rutile VO2 in P42/mnm, No. 136, shear strain of +4.5% between the [001] and [100] directions by BEEF-vdW => magnetic moment 0.33 μB per atom
rhombohedral Au4CaSb2 in R-3m, No. 166 by SOGGA => density of states within about 0.2 eV of the Fermi level 0.213 states/eV per atom
tetragonal TaTiVO6 in P42nm, No. 102 by PET-OMat-S (machine-learned potential) => bulk modulus 209 GPa
monoclinic Nb3WS7Te in Pm, No. 6, +2.4% isotropic strain within the (001) plane by vdW-DF-C09 => density of states within about 0.4 eV of the Fermi level 0.610 states/eV per atom
cubic SnMn3 in Pm-3n, No. 223, keeping the V3Sn lattice by DFT-r2SCAN => bulk modulus 134 GPa; vs lab value: unstrained SnMn3 (hexagonal kagome, antiferromagnetic, P63/mmc): bulk modulus 64.5 GPa (single crystal, 300 K, resonant ultrasound spectroscopy)
tetragonal CSe2 in P42/mnm, No. 136, at 0.5 GPa, starting from the P42/mnm structure by r2SCAN+D3(BJ) => enthalpy relative to the Cmce structure 25.06 meV/atom
tetragonal Ga2Cu2La in P4/nmm, No. 129 by DFT-PBEsol => volume 17.8 Å³ per atom
tetragonal Cu3AgMo2Nb2 in P4mm, No. 99, +1.6% isotropic strain within the (001) plane by DFT (LDA) => theoretical band gap 0.00 eV
LiLaPd in P-62m, on the lattice of MgLaPd by DFT-PBEsol => density of states within about 0.2 eV of the Fermi level 0.609 states/eV per atom
ZrS2, nanosheet by DFT-PBEsol => ionization energy 6.38 eV
tetragonal Au4Ni3 in I4/mmm, No. 139, [100] axis strained uniaxially by +1.2% by PET-OMat-S (machine-learned potential) => energy relative to the unstrained cell 0.244 meV/atom, uniaxial stress, positive in tension 0.402 GPa
monoclinic HgPbBaO2Cl2 in Cm, No. 8 by MACE-MPA-0 (machine-learned potential) => bulk modulus 29 GPa
tetragonal Ni2Rh5Re in I4/mmm, No. 139 by DFT-PBEsol => lattice constant a 3.785 Å, lattice constant c 14.41 Å, density 13.15 g/cm³, mean distance to the nearest neighbour 2.580 Å, shortest distance from Re to its first shell of neighbours 2.641 Å, longest distance from Re to its first shell of neighbours 2.677 Å
rhombohedral Sc8AsP3Te4 in R-3m, No. 166, keeping the Sc8AsP3Se4 lattice by DFT-r2SCAN => density of states within about 0.4 eV of the Fermi level 0.375 states/eV per atom
Sc3C2 in R-3m, at 5 GPa by PET-MAD-S 1.6 (machine-learned potential) => volume 15.2 Å³ per atom
rhombohedral Bi2Sn2Ca in R-3m, No. 166, -1% isotropic strain within the (10-10) plane by DFT-r2SCAN => strain normal to the (10-10) plane 0.659 %
triclinic ordered PdSe0.875S0.125 in P1, No. 1, P = 4.5 GPa by MACE-MPA-0 (machine-learned potential) => volume 19.6 Å³ per atom
BaAuSn in P-6m2 by DFT-PBEsol => bulk modulus 43 GPa
triclinic C14H12F12I2N2 in P-1, No. 2, P = 6 GPa by DFT-r2SCAN (remark: doubtful) => electron effective mass 4.76 electron masses
rhombohedral Sn2CoAg5 in R3m, No. 160 by DFT-HSE06 => density of states within about 0.2 eV of the Fermi level 0.203 states/eV per atom, spin polarisation near the Fermi level -3.44 %, largest spin moment on one atom 2.055 μB
tetragonal PtRh3Y4 in P4/mmm, No. 123 by PBEsol+SOC => density of states within about 0.2 eV of the Fermi level 0.509 states/eV per atom
monoclinic VSSe in Cm, No. 8 by rev-vdW-DF2 => volume 18.4 Å³ per atom
rhombohedral SmKS2 in R-3m, No. 166 by DFT-PBEsol => volume 26.3 Å³ per atom; vs lab value: volume 26.78 Å³/atom (293 K, diffraction)
cubic Cd12V in Im-3, No. 204 by DFT-PBEsol => density of states within about 0.4 eV of the Fermi level 0.479 states/eV per atom, spin polarisation near the Fermi level 13.74 %, largest spin moment on one atom 2.198 μB